* PtLi (Pmmn): SCAN+rVV10 V/N 13.6 A^3/atom; vs experiment: PtLi (P-6m2): volume = 13.62 Å³/atom (diffraction)